First-principles data

We ran r2SCAN meta-GGA on scandium titanium tantalum oxide (ScTiTaO6) (Cmmm) and found that its calculated minimum vertical gap between the valence and conduction bands is 2.85 eV. We ran HSE06 hybrid DFT on Cs3VTe2S2 (Fmm2) and found that its calculated minimum vertical gap between the valence and conduction bands is 1.99 eV. We ran HSE06 hybrid DFT on lithium titanium sulfide (Li2TiS3) (C2/c) and found that its calculated minimum vertical gap between the valence and conduction bands is 1.36 eV. We ran r2SCAN meta-GGA on MgSiO3 (Pbcn) and found that its calculated minimum vertical gap between the valence and conduction bands is 5.55 eV. In the lab, MgSiO3 (enstatite, Pbca) shows a band gap of 8.8 eV (300 K, normal-incidence specular reflectance). We ran HSE06 hybrid DFT on BaThO3 (Imma) and found that its calculated minimum vertical gap between the valence and conduction bands is 5.11 eV. When tin iodide (SnI2) (Cmcm) is calculated with optB86b-vdW, the calculated minimum vertical gap between the valence and conduction bands is 1.53 eV. Experiment gives SnI2 (layered 2H-PbI2 type (1T) monolayer, P-3m1) a band gap of 2.94 eV (monolayer, film, scanning tunnelling spectroscopy). We ran HSE06 hybrid DFT on CeTh2O4S2 (I4/mmm) and found that its calculated minimum vertical gap between the valence and conduction bands is 1.68 eV. We ran HSE06 hybrid DFT on lithium strontium titanium nitride (Li4Sr3Ti2N6) (C2/m) and found that its calculated minimum vertical gap between the valence and conduction bands is 2.80 eV. We ran HSE06 hybrid DFT on CsSn(CO3)F (Cm) and found that its calculated minimum vertical gap between the valence and conduction bands is 5.05 eV. We ran HSE06 hybrid DFT on Sc2O2ICl (P4mm) and found that its calculated minimum vertical gap between the valence and conduction bands is 3.78 eV. When CsInSe2 (I-42d) is calculated with HSE06 hybrid DFT, the calculated minimum vertical gap between the valence and conduction bands is 2.26 eV. We ran r2SCAN meta-GGA on Sn2SiSe4 (Pc) and found that its calculated minimum vertical gap between the valence and conduction bands is 1.34 eV.